* MnGe2 in I4/mcm, tetragonal: MS0 (remark: doubtful: it includes the strain energy of another functional's geometry) enthalpy of formation -0.06 eV per atom
* La2GaAlSi4 in Amm2, orthorhombic: HSE06 enthalpy of formation -0.47 eV per atom
* LaAuSTe in R-3m, sheet, 1 layer: r2SCAN+D3(BJ) enthalpy of formation -1.38 eV per atom
* MnCoGa in I4mm, tetragonal: HSE06 (remark: doubtful: it includes the strain energy of another functional's geometry) enthalpy of formation -0.21 eV per atom
* Sr6RhSb2 in P-62m, hexagonal: MS-B86bl (remark: doubtful: it includes the strain energy of another functional's geometry) enthalpy of formation -0.56 eV per atom
* Sn2PbP2Se6 in P-3, trigonal: PET-OMAD-S (machine-learned potential) enthalpy of formation -0.24 eV per atom
* Ni3Sn4 in R-3m, rhombohedral: LDA (remark: doubtful: it includes the strain energy of another functional's geometry) enthalpy of formation -0.13 eV per atom [lab value: Ni3Sn4 (C2/m): formation enthalpy -168 kJ/mol (solution calorimetry in liquid tin)]
* tungsten diarsenide in Cmc21, orthorhombic: r2SCAN enthalpy of formation -0.02 eV per atom
* Hf6TiMoC6N2 in Imm2, orthorhombic: PBEsol enthalpy of formation -1.15 eV per atom
* Mg2CdHgSeTe3 in Pm: vdW-DF3-opt2 enthalpy of formation -0.59 eV per atom
* Sc2PtPdGa4 in Amm2, orthorhombic: PET-OMAD-S (machine-learned potential) enthalpy of formation -0.85 eV per atom
* RhPCl2 in P3m1, trigonal: optB86b-vdW (remark: doubtful: it includes the strain energy of another functional's geometry) enthalpy of formation -0.87 eV per atom
* YInGaN3 in P21, monoclinic: PET-OMat-S+D3(BJ) (machine-learned potential) enthalpy of formation -0.75 eV per atom
* ScTaN2 in P63/mmc, hexagonal: PBEsol enthalpy of formation -1.87 eV per atom
* V3CrMn in Cmcm, orthorhombic: r2SCAN-L (remark: doubtful: it includes the strain energy of another functional's geometry) enthalpy of formation -0.16 eV per atom
* RuCoCu2Al6 in P3m1, trigonal: r2SCAN enthalpy of formation -0.42 eV per atom